Computed values

Ni6Zn2C (Fm-3m) by r²SCAN → enthalpy of formation -0.18 eV/atom
Mg₂YRu₂ (I4/mmm, No. 139) by r²SCAN → total magnetic moment per atom 0.41 μB/atom
Ca₂PdAu (Fm3̄m, No. 225) by PBEsol → enthalpy of formation -0.69 eV/atom
Ca₂AuN (R3̄m, No. 166) by PBEsol → bulk modulus B 62 GPa
CdTl₄P₄S (R3m, No. 160), at 1.5 GPa by LDA → calculated bandgap energy 0.00 eV
In3PAs2 (P63mc) by GFN1-xTB (tight binding) → C44 13.21 GPa, isotropic Poisson ratio (VRH) 0.363, estimated Vickers hardness (empirical correlation) 2.640 GPa, polycrystalline longitudinal sound velocity 3.919 km/s, transverse elastic wave velocity in the polycrystal 1.819 km/s, Debye temperature ΘD from the average sound velocity 202.0 K
ZnCd₂ (Fm3̄m, No. 225) by PBEsol → resistivity ρ at 300 K 5.3 micro-ohm cm
K₆Cu₂IBr₃ (C2, No. 5), on the lattice of K6Au2IBr3 by HSE06 → lowest ω_opt(Γ) (< 0 if imaginary) 44.24 1/cm
InBiSe (P2₁/m, No. 11) by HSE06+D3(BJ) → lowest ω_opt(Γ) (< 0 if imaginary) 33.23 1/cm
Cd₂Zn₃SSe₄ (R3m, No. 160), -4.5% biaxial strain in the (11-20) plane, other dimensions held by HSE06 → lowest ω_opt(Γ) (< 0 if imaginary) 22.58 1/cm
Mg₃AsCl₃ (Pm3̄m, No. 221) by N12 → static k value 18.5
Sr₃YAl₈ (P3m1, No. 156), on the lattice of Ca3YAl8 by vdW-DF-C09 → DOS near EF (about ±0.4 eV) 0.533 states/eV per atom
BeSiP₂ (I4̄2d, No. 122) by HSE06 → calculated bandgap energy 1.89 eV
Cs₂K₂BeSb₂ (R3̄m, No. 166) by PET-MAD-S 1.6 (machine-learned potential) (remark: without LO-TO splitting) → highest-frequency Γ mode without LO–TO splitting 736 1/cm
CaGeBr₄ (C2/m, No. 12) by vdW-DF2 → V/N 33.7 Å³ per atom
Cu₂GaScS₄ (I4̄2m, No. 121) by PBEsol (remark: without LO-TO splitting) → highest-frequency Γ mode without LO–TO splitting 371 1/cm
Ba₂Ag (Amm2, No. 38) by PBEsol → lowest ω_opt(Γ) (< 0 if imaginary) 47.72 1/cm
TaNb₃N₄O₄ (Cm, No. 8) by HSE06 (remark: doubtful: it includes the strain energy of another functional's geometry) → mixing energy relative to TaNO and NbNO in the C2/m structure 5.103 meV per atom
Hf₂TiVN₂ (Pm, No. 6) by LDA → DOS near EF (about ±0.2 eV) 0.483 states/eV per atom
SrPdAu₄ (F4̄3m, No. 216) by SevenNet-0 (machine-learned potential) → enthalpy of formation -0.42 eV/atom
ZrTaC (C2/m, No. 12) by PBEsol → enthalpy of formation -0.61 eV/atom
Ga₂Br₄ICl (Cm, No. 8) by MACE-MPA-0+D3(BJ) (machine-learned potential) → lowest ω_opt(Γ) (< 0 if imaginary) 58.53 1/cm
Sr2BiSbO6 (R-3), at 2 GPa by HISS → calculated minimum vertical band gap 4.758 eV
Al₅P₂AsSb₂ (R3m, No. 160), -3% biaxial strain in the (0001) plane by PET-OMat-S (machine-learned potential) (remark: without LO-TO splitting) → highest-frequency Γ mode without LO–TO splitting 433 1/cm
SrCaSc₂P₂O₂ (Pm, No. 6) by HSE06 → enthalpy of formation -2.24 eV/atom
TaAu (P4/mmm, No. 123) by r²SCAN → ρph(300 K) in the ab plane 10.74 micro-ohm cm, phonon-limited resistivity along the c axis at room temperature 17.88 micro-ohm cm, electron-phonon coupling constant λ 0.447, electron mean free path at room temperature 7.317 nm
HfNb₂TaC₄ (Pmm2, No. 25) by PET-OMat-S (machine-learned potential) → lowest ω_opt(Γ) (< 0 if imaginary) 91.92 1/cm
Al4N3Sb (Pm) by HSE06 → enthalpy of formation -0.74 eV/atom
HfSn₂GeO₈ (Cmmm, No. 65) by r²SCAN → cell length a 6.621 Å, unit cell dimension b 6.647 Å, lattice parameter c 6.268 Å, mass per unit volume 7.423 g/cm^3, mean nearest-neighbour (NN) spacing 1.976 Å
AuNO₂F₆ (P2/m, No. 10) by SevenNet-0+D3(BJ) (machine-learned potential) → V/N 14.6 Å³ per atom
wurtzite GaN (P6₃mc, No. 186) by r²SCAN → G_Hill 111.7 GPa, VRH-averaged elastic modulus E 281.2 GPa, C11 358.5 GPa, C12 132.3 GPa, C13 94.46 GPa, C33 390.3 GPa [measured: shear modulus = 123 GPa (isotropic average of measured elastic constants), Young's modulus = 320 GPa, C11 = 390 GPa (single crystal, 300 K), C12 = 145 GPa (298 K), C13 = 106 GPa (single crystal, 300 K), C33 = 398 GPa (wurtzite, single crystal, bulk)]
RhPtNiAl₃ (P3m1, No. 156), -4.5% biaxial strain in the (0001) plane by r²SCAN → cell length a 4.014 Å, lattice parameter c 5.417 Å, mass per unit volume 9.616 g/cm^3, mean nearest-neighbour (NN) spacing 2.470 Å, shortest Rh–neighbor distance in the first coordination shell 2.478 Å, maximum distance from Rh to its first-shell neighbors 2.961 Å